DFT results

We ran HSE on AgCeBaTe2Se (Cmcm) and found that its calculated least direct gap is 2.11 eV. When Rb2EuI4 (Pbam) is calculated with HSE, the calculated least direct gap is 3.42 eV and the calculated band gap with spin-orbit coupling is 3.12 eV. When glycine silver nitrate (C2H5AgN2O5) (P2_1/c) is calculated with HSE, the calculated least direct gap is 4.52 eV and the calculated band gap with spin-orbit coupling is 4.11 eV. We ran HSE on barium trisulfide (BaS3) (Aea2) and found that its calculated least direct gap is 2.11 eV and its calculated band gap with spin-orbit coupling is 2.12 eV. As measured, BaS3 (P-421m) has an optical gap of 2.6 eV (give or take 0.1, at room temperature, from a Tauc plot of transmittance, on a polycrystalline film) and a band gap of 2.51 eV (nanostructure, diffuse reflectance). We ran HSE on the lithium indium aluminum chloride LiInAl2Cl8 (P-3m1) and found that its calculated least direct gap is 5.39 eV and its calculated band gap with spin-orbit coupling is 5.28 eV. When TcBaO4Br (C2/m) is calculated with HSE, the calculated least direct gap is 2.25 eV and the calculated band gap with spin-orbit coupling is 2.08 eV. We ran r2SCAN+rVV10 on C7H16N2O4 (P21) and found that its calculated least direct gap is 5.00 eV. We ran r2SCAN+rVV10 on K2GaCl4F (P4/mmm) and found that its calculated least direct gap is 4.01 eV. We ran HSE on the rubidium yttrium neptunium sulfide Rb3YNp2S6 (C2/m) and found that its calculated least direct gap is 1.79 eV. We ran HSE on Tl2SeBr2Cl4 (I4/mmm) and found that its calculated least direct gap is 2.93 eV, its calculated band gap with spin-orbit coupling is 2.56 eV and its calculated least direct gap with spin-orbit coupling is 2.89 eV. We ran HSE on NaCs2AsF6 (Fm-3m) and found that its calculated least direct gap is 6.10 eV, its calculated band gap with spin-orbit coupling is 5.89 eV and its calculated least direct gap with spin-orbit coupling is 6.07 eV. We ran HSE on C4H16In2N2S7Sb2 (C2/c) and found that its calculated least direct gap is 3.73 eV, its calculated band gap with spin-orbit coupling is 3.62 eV and its calculated least direct gap with spin-orbit coupling is 3.69 eV.